Calculated properties

Be2Al2Si2P5N [P1], uniaxially strained by -1.2% along [100] by DFT-r2SCAN → lattice constant a 6.092 Å, lattice constant b 6.166 Å, lattice constant c 6.778 Å, density 2.590 g/cm³, mean distance to the nearest neighbour 2.038 Å, shortest distance from N to its first shell of neighbours 1.859 Å
ScInS2 [R3m], -1.2% biaxial strain in the (0001) plane by DFT-HSE06 → lattice constant a 3.688 Å, lattice constant c 22.74 Å, density 4.163 g/cm³, mean distance to the nearest neighbour 2.713 Å, shortest distance from S to its first shell of neighbours 2.575 Å, longest distance from S to its first shell of neighbours 2.582 Å
Mg2Hf2AsP3 [Pm], under 1.5 GPa by DFT-r2SCAN → lattice constant a 6.488 Å, lattice constant b 3.742 Å, lattice constant c 6.582 Å, density 6.307 g/cm³, mean distance to the nearest neighbour 2.634 Å, shortest distance from Mg to its first shell of neighbours 2.648 Å
gold tin antimonide Au2SnSb [R-3m] by DFT-r2SCAN → lattice constant a 4.081 Å, lattice constant c 19.20 Å, density 11.41 g/cm³, mean distance to the nearest neighbour 2.848 Å, shortest distance from Sb to its first shell of neighbours 2.849 Å, longest distance from Sb to its first shell of neighbours 2.849 Å
Ta3AlC2 [P63/mmc], +1% uniaxial strain along [1-100] by DFT-r2SCAN → lattice constant a 3.109 Å, lattice constant c 19.15 Å, density 12.38 g/cm³, mean distance to the nearest neighbour 2.302 Å, shortest distance from C to its first shell of neighbours 2.187 Å, longest distance from C to its first shell of neighbours 2.221 Å; vs lab value: unstrained Ta3AlC2 (P63/mmc): a = 3.1, c = 19.2 Å (293 K, diffraction), density 12.2 g/cm³ (theoretical density from lattice parameters)
RbScIn2Cl6 [R3] by DFT-PBEsol → lattice constant a 7.598 Å, lattice constant c 18.94 Å, density 3.014 g/cm³, mean distance to the nearest neighbour 2.665 Å
SiCl3 [R-3] by HSE06+D3 → lattice constant a 6.399 Å, lattice constant c 21.25 Å, density 1.777 g/cm³, mean distance to the nearest neighbour 2.028 Å
Zr2SSe2Te [Pm], uniaxially strained by +2.4% along [001] by r2SCAN+D3(BJ) → lattice constant a 6.361 Å, lattice constant b 3.790 Å, lattice constant c 6.740 Å, density 5.111 g/cm³, mean distance to the nearest neighbour 2.669 Å, shortest distance from Se to its first shell of neighbours 2.673 Å
intermetallic Nb3In [Cmmm] by DFT-r2SCAN → lattice constant a 3.472 Å, lattice constant b 4.624 Å, lattice constant c 9.409 Å, density 8.651 g/cm³, mean distance to the nearest neighbour 2.876 Å
GaAlAsSb [P3m1], -2.4% (0001) biaxial strain by DFT-r2SCAN → lattice constant a 4.063 Å, lattice constant c 6.950 Å, density 4.903 g/cm³, mean distance to the nearest neighbour 2.488 Å, shortest distance from Sb to its first shell of neighbours 2.564 Å, longest distance from Sb to its first shell of neighbours 2.676 Å
scandium indium aluminum nitride ScInAl2N4 [P-4m2] by DFT-r2SCAN → lattice constant a 3.281 Å, lattice constant c 9.360 Å, density 4.446 g/cm³, mean distance to the nearest neighbour 1.971 Å, shortest distance from In to its first shell of neighbours 2.142 Å, longest distance from In to its first shell of neighbours 2.142 Å
MgNbVO2F8 [Cm], uniaxially strained by +2.4% along [100] by r2SCAN+D3(BJ) → lattice constant a 8.922 Å, lattice constant b 6.531 Å, density 3.022 g/cm³, mean distance to the nearest neighbour 1.816 Å, shortest distance from F to its first shell of neighbours 1.824 Å, longest distance from F to its first shell of neighbours 2.007 Å
barium calcium iridium germanide BaCaIr2Ge6 [Amm2], under 9 GPa by DFT-r2SCAN → lattice constant a 6.191 Å, lattice constant b 6.164 Å, lattice constant c 9.874 Å, density 8.793 g/cm³, mean distance to the nearest neighbour 2.558 Å, shortest distance from Ca to its first shell of neighbours 3.202 Å
ScInN2 [I41/amd], +1.5% biaxial strain in the (001) plane by DFT-r2SCAN → lattice constant a 4.673 Å, lattice constant c 9.024 Å, density 6.329 g/cm³, mean distance to the nearest neighbour 2.233 Å, shortest distance from Sc to its first shell of neighbours 2.211 Å, longest distance from Sc to its first shell of neighbours 2.337 Å
intermetallic AgAu5In2 [I4/mmm] by DFT-r2SCAN (remark: doubtful: the k-mesh, or the interpolation on it, may be too coarse) → lattice constant a 6.140 Å, lattice constant c 7.818 Å
potassium silver fluoride KAgF2 [P6_3/mmc], -3% (11-20) biaxial strain by DFT-r2SCAN → lattice constant a 3.478 Å, lattice constant c 11.86 Å, density 4.784 g/cm³, mean distance to the nearest neighbour 2.501 Å, shortest distance from F to its first shell of neighbours 2.483 Å, longest distance from F to its first shell of neighbours 2.840 Å
intermetallic SrAgZn2In [Imm2] by DFT-r2SCAN → lattice constant a 4.429 Å, lattice constant b 4.441 Å, lattice constant c 11.53 Å, density 6.458 g/cm³, mean distance to the nearest neighbour 2.791 Å
intermetallic Mn3Mo [Immm], -2.4% (001) biaxial strain by DFT-PBEsol → lattice constant a 2.982 Å, lattice constant b 3.882 Å, lattice constant c 8.052 Å, density 9.293 g/cm³, mean distance to the nearest neighbour 2.447 Å, shortest distance from Mo to its first shell of neighbours 2.447 Å
Cs3Rb5Te4 [Pm] by DFT-HSE06 → lattice constant a 9.293 Å, lattice constant b 5.711 Å, lattice constant c 11.34 Å, density 3.688 g/cm³, mean distance to the nearest neighbour 3.690 Å, β of the conventional cell 90.38 °
intermetallic BaPt5 [P6/mmm] by DFT-r2SCAN → lattice constant a 5.581 Å, lattice constant c 4.311 Å, density 15.89 g/cm³, mean distance to the nearest neighbour 2.779 Å, mean distance from Pt to its 6 nearest neighbours 2.711 Å; vs lab value: a = 5.51, c = 4.34 Å (quoted from Pearson's handbooks), density 16.21 g/cm³ (CaCu5 type, X-ray density, X-ray powder diffraction)
intermetallic NbW3 [Immm], under 8 GPa by DFT-r2SCAN → lattice constant a 3.165 Å, lattice constant b 4.481 Å, lattice constant c 8.970 Å, density 16.82 g/cm³, mean distance to the nearest neighbour 2.731 Å, shortest distance from W to its first shell of neighbours 2.727 Å
cadmium tin selenide Cd5Sn3Se8 [R-3m], +3% (0001) biaxial strain by DFT-r2SCAN → lattice constant a 8.484 Å, lattice constant c 19.46 Å, density 6.366 g/cm³, mean distance to the nearest neighbour 2.905 Å, shortest distance from Se to its first shell of neighbours 2.874 Å, longest distance from Se to its first shell of neighbours 3.002 Å
intermetallic IrPt2Cu [Pmmm] by DFT-PBEsol → lattice constant a 2.715 Å, lattice constant b 3.833 Å, lattice constant c 5.372 Å, density 19.18 g/cm³, mean distance to the nearest neighbour 2.676 Å
strontium calcium nitride SrCa2N2 [P-3m1] by DFT-r2SCAN → lattice constant a 3.973 Å, lattice constant c 6.748 Å, density 3.524 g/cm³, mean distance to the nearest neighbour 2.481 Å
1T-HfS2 [P-3m1], uniaxially strained by +3.6% along [1-100] by r2SCAN+D3(BJ) → lattice constant a 3.713 Å, lattice constant c 5.823 Å, density 5.919 g/cm³, mean distance to the nearest neighbour 2.536 Å, shortest distance from Hf to its first shell of neighbours 2.536 Å, longest distance from Hf to its first shell of neighbours 2.570 Å; vs lab value: unstrained HfS2 (1T layered, P-3m1): a = 3.63, c = 5.86 Å; unstrained HfS2 (hexagonal, P-3m1): density 6 g/cm³
CdMg2S2Se [R3m], under 4 GPa by DFT-HSE06 → lattice constant a 4.032 Å, lattice constant c 29.68 Å, density 3.625 g/cm³, mean distance to the nearest neighbour 2.449 Å, shortest distance from Mg to its first shell of neighbours 2.409 Å, longest distance from Mg to its first shell of neighbours 2.522 Å
Mo2IrRh [Pmm2] by DFT-PBEsol → lattice constant a 2.735 Å, lattice constant b 4.397 Å, lattice constant c 4.786 Å, density 14.05 g/cm³, mean distance to the nearest neighbour 2.693 Å
RhPt5 [C2/m], +3.6% uniaxial strain along [100] by DFT-r2SCAN → lattice constant a 12.51 Å, lattice constant b 2.736 Å, lattice constant c 5.484 Å, density 19.67 g/cm³, mean distance to the nearest neighbour 2.723 Å, shortest distance from Pt to its first shell of neighbours 2.717 Å
scandium iron oxide Sc3FeO [Pm-3m], -1% (111) biaxial strain by DFT-r2SCAN → lattice constant a 4.332 Å, density 4.223 g/cm³, mean distance to the nearest neighbour 2.342 Å, shortest distance from O to its first shell of neighbours 2.166 Å, longest distance from O to its first shell of neighbours 2.166 Å, strain normal to the (111) plane 0.630 %
intermetallic YPdAuAg [F222] by DFT-PBEsol → lattice constant a 5.871 Å, lattice constant b 5.879 Å, lattice constant c 8.423 Å, density 11.43 g/cm³, mean distance to the nearest neighbour 2.936 Å, mean distance from Pd to its 12 nearest neighbours 2.951 Å
Hf6CNO [P312], uniaxially strained by -4.5% along [1-100] by DFT-r2SCAN → lattice constant a 5.436 Å, lattice constant c 5.209 Å, density 13.49 g/cm³, mean distance to the nearest neighbour 2.218 Å, shortest distance from O to its first shell of neighbours 2.235 Å, longest distance from O to its first shell of neighbours 2.333 Å
lithium bismuth sulfide LiBiS2 [R-3m] by DFT-r2SCAN → lattice constant a 3.958 Å, lattice constant c 18.92 Å, density 5.435 g/cm³, mean distance to the nearest neighbour 2.754 Å, shortest distance from S to its first shell of neighbours 2.730 Å, longest distance from S to its first shell of neighbours 2.824 Å